{"compound": "Na3GaTeO6", "space_group": "C2, no. 5", "method": "r²SCAN", "mean atomic volume [Å3/atom]": 12}
{"compound": "Ba8Bi4H2O", "space_group": "I4/mmm, no. 139", "method": "r2SCAN+rVV10", "mean atomic volume [Å3/atom]": 35}
{"compound": "Ag2WO4", "space_group": "Fddd, no. 70", "method": "r2SCAN+rVV10", "mean atomic volume [Å3/atom]": 15}
{"compound": "Fe2CoIr", "space_group": "Fm-3m, no. 225", "method": "GGA-PBE", "mean atomic volume [Å3/atom]": 13}
{"compound": "CsCuS", "space_group": "Pnma, no. 62", "method": "GGA-PBE", "mean atomic volume [Å3/atom]": 37}
{"compound": "Li2CeSe3", "space_group": "Cmmm, no. 65", "method": "r2SCAN+rVV10", "mean atomic volume [Å3/atom]": 25}
{"compound": "Cs2AgCuF6", "space_group": "Fm-3m, no. 225", "method": "r²SCAN", "mean atomic volume [Å3/atom]": 16}
{"compound": "NdMg2Si2", "space_group": "P4/mmm, no. 123", "method": "r²SCAN", "mean atomic volume [Å3/atom]": 21}
{"compound": "RbTlO2", "space_group": "R-3m, no. 166", "method": "r2SCAN+rVV10", "mean atomic volume [Å3/atom]": 17}
{"compound": "LaVF7", "space_group": "Pmmn", "method": "r2SCAN+rVV10", "mean atomic volume [Å3/atom]": 13}
{"compound": "Li2Fe3RuO8", "space_group": "C2/m, no. 12", "method": "r2SCAN+U", "mean atomic volume [Å3/atom]": 10}
{"compound": "BaGaAl", "space_group": "P-6m2, no. 187", "method": "r²SCAN", "mean atomic volume [Å3/atom]": 30}
{"compound": "Ni3Mn2TeO8", "space_group": "R-3m, no. 166", "method": "r2SCAN+U", "mean atomic volume [Å3/atom]": 11}
{"compound": "SrNi2As2", "space_group": "I4/mmm, no. 139", "method": "r²SCAN", "mean atomic volume [Å3/atom]": 18}
{"compound": "NaSrSb", "space_group": "P-62m, no. 189", "method": "GGA-PBE", "mean atomic volume [Å3/atom]": 32}
{"compound": "Pt2B", "space_group": "P41, no. 76", "system": "no spin", "method": "r²SCAN", "mean atomic volume [Å3/atom]": 13}
{"compound": "Li17Cr7O24", "space_group": "P1", "method": "r²SCAN", "mean atomic volume [Å3/atom]": 8}
{"compound": "Mn2ThO6", "space_group": "P-31m, no. 162", "method": "r2SCAN+U", "mean atomic volume [Å3/atom]": 12}
{"compound": "spinel MnFe2O4", "method": "HSE", "mean atomic volume [Å3/atom]": 11, "experiment": "volume = 10.96 Å³/atom (diffraction)"}
{"compound": "Ir2VGa", "space_group": "I4/mmm, no. 139", "method": "r²SCAN", "mean atomic volume [Å3/atom]": 14}
{"compound": "Li5Cr3O8", "space_group": "F222, no. 22", "method": "r2SCAN+U", "mean atomic volume [Å3/atom]": 8}
{"compound": "Ag2MnO4Cl", "space_group": "P4/nmm", "method": "r2SCAN+rVV10", "mean atomic volume [Å3/atom]": 15}
{"compound": "BiMnSe2Cl", "space_group": "C2/m", "method": "r2SCAN+rVV10", "mean atomic volume [Å3/atom]": 25}
{"compound": "Y3Pb", "space_group": "Pm-3m", "method": "r²SCAN", "mean atomic volume [Å3/atom]": 30}